Computed values

| Compound | Symmetry | Case | Theory | Remark | Theoretical lowest direct bandgap [eV] | measured |
|---|---|---|---|---|---|---|
| α-Sr3P2O8 | R-3m | - | PBE0@PBE | - | 8.440 | - |
| HfGeO4 | I-4m2 | - | DFT (PBEsol) | doubtful | 3.258 | - |
| rock-salt BrLi | Fm-3m, No. 225 | at 1 GPa | hybrid DFT (HSE06) | - | 6.381 | BrLi (rock salt, Fm-3m) at ambient pressure: band gap 7.6 eV (mostly low-temperature values) |
| monoclinic ordered W0.5Mo0.5SSe | Cm, No. 8 | - | PBE0@PBE | - | 2.534 | W0.5Mo0.5SSe (alloy, P63/mmc): optical gap 1.74 eV (nanostructure, UV-Vis absorbance) |
| tetragonal S3W | P4/ncc, No. 130 | - | DFT (PBE) | - | 0.941 | - |
| GeSiO4 | P21 | - | r²SCAN0 | - | 7.573 | - |
| orthorhombic ordered Hf0.75Zr0.25O2 | Amm2, No. 38 | - | GLLB-SC | - | 7.732 | - |
| monoclinic ordered YSc0.5In1.5N3 | C2, No. 5 | +2.4% uniaxial strain along [001], other dimensions held | GLLB-SC | - | 2.261 | - |